Simulation summary

crystal & symmetry & system & method & remark & result & observed \\
\hline
TaNbZn$_{4}$Tl$_{2}$ & P4/mmm & under biaxial strain of +1% in the (110) plane & r2SCAN meta-GGA & - & unit-cell parameter a 4.129 Å; c 16.25 Å; calculated density 11.32 g/cc; average nearest-neighbor distance 2.891 Å; shortest bond length from Ta to its first coordination sphere 2.887 Å; maximum distance from Ta to its first-shell neighbors 2.944 Å & - \\
CoIrCuZn & F-43m & - & DFT (PBEsol) & - & atomic volume 12.4 Å³/atom & - \\
C$_{10}$H$_{6}$O$_{2}$ & P-1 & - & r2SCAN+rVV10+SOC & doubtful & direction-averaged hole mass m$_{h}$ (harmonic mean) 1.813 m0 & - \\
Cd3Y3AgCuZn & P-6 & - & PET-OMat-S (machine-learned potential) & - & bulk modulus B$_{0}$ 68 GPa & - \\
TiNb$_{4}$C$_{4}$ & I4/m & uniaxial strain ε = -1% along [110] & PET-MAD-S 1.6 (machine-learned potential) & - & ΔE vs. the undeformed cell 1.461 meV per atom; uniaxial tensile stress (negative in compression) -3.724 GPa & - \\
LaTaN$_{2}$O & Fmmm & under biaxial strain of +0.5% in the (100) plane & B3PW91 & - & calculated E$_{g}$^dir 2.013 eV & unstrained LaTaN2O (alloy, Imma): band gap = 2.0 eV (optical measurement) \\
alpha-KrF$_{2}$ & - & 4 GPa & r2SCAN+D3(BJ) & - & m$_{e}$* 0.93 m0 & - \\
BaCu3InS4 & Ama2 & - & DFT (PBEsol) & - & atomic volume 20.5 Å³/atom & - \\
Sc4RhNi2Zn & R-3m & - & DFT (PBEsol) & - & density of states within about 0.2 eV of the Fermi energy 0.639 states/eV per atom; G$_{Hill}$ 50.08 GPa; Young's modulus E in the Hill approximation 131.2 GPa; elastic constant C$_{11}$ 181.5 GPa; elastic constant C$_{12}$ 85.61 GPa; elastic constant C$_{13}$ 79.14 GPa & - \\
KAuSe & Cmcm & - & HSEsol & - & calculated band gap E$_{g}$ 2.69 eV & - \\
PtAsS & P2$_{1}$3 & in the PtSbS lattice & r2SCAN meta-GGA & - & density of states within about 0.4 eV of the Fermi energy 0.474 states/eV per atom & - \\
C$_{4}$H$_{10}$N$_{12}$O$_{8}$ & C2/c & 1.5 GPa & r2SCAN+D3(BJ) & - & unit-cell parameter a 26.05 Å; b-axis length 4.469 Å; c 10.64 Å; calculated density 1.902 g/cc; average nearest-neighbor distance 1.171 Å; shortest bond length from O to its first coordination sphere 0.980 Å & - \\
C$_{2}$H$_{6}$N$_{10}$S$_{2}$ & P-1 & 4.5 GPa & PET-OMat-S+D3(BJ) (machine-learned potential) & - & atomic volume 9.0 Å³/atom & - \\
MoCo5 & Cmmm & on the lattice of FeCo5 & HISS & - & magnetic moment 1.53 μ_B/atom & - \\
NiAl3 & Pmmm & +0.8% biaxial strain in the (001) plane & r2SCAN meta-GGA & - & maximum distance from Ni to its first-shell neighbors 2.805 Å; out-of-plane strain normal to (001) -1.028 % & - \\
HfSnSeTe$_{3}$ & Pm & - & rVV10 & - & atomic volume 32.0 Å³/atom & - \\
Cu$_{2}$GaAlO$_{4}$ & P-3m1 & biaxially strained by +1.6% in the (0001) plane, cell otherwise fixed & DFT (PBEsol) & - & m$_{e}$* 0.54 m0 & - \\
C$_{8}$H$_{6}$N$_{2}$O$_{2}$Se$_{4}$ & P-1 & under biaxial strain of +0.8% in the (100) plane & r2SCAN+D3(BJ) & - & out-of-plane strain normal to (100) -0.611 % & - \\
CdHg2ZnTe4 & I-4 & - & SOGGA & doubtful: the gap is so narrow that the bands may be crossed or inverted & calculated E$_{g}$^dir 0.075 eV & - \\
Sc$_{4}$RhCo$_{2}$Mg & R-3m & - & r2SCAN meta-GGA & doubtful: a missing or small moment may come from starting with too little spin, or none & density of states within about 0.2 eV of the Fermi energy 0.383 states/eV per atom & - \\
In3Al3P4As2 & P3m1 & - & PBEsol+D3 & - & direction-averaged hole mass m$_{h}$ (harmonic mean) 0.228 m0 & - \\
Co$_{3}$Pt$_{2}$ & P-3m1 & under biaxial strain of -1.5% in the (0001) plane & EAM (force field) & - & ΔE vs. the undeformed cell 6.104 meV per atom; mean in-plane stress (negative in compression) -5.113 GPa & - \\
MnFe$_{4}$Co$_{15}$ & P4/mmm & - & PET-OMat-S (machine-learned potential) & - & formation energy from the elements 0.02 eV/atom & - \\
β-SnSe & Cmcm & - & r2SCAN+rVV10 & - & atomic volume 26.5 Å³/atom & SnSe (Fm-3m): volume = 27.27 Å³/atom (diffraction) \\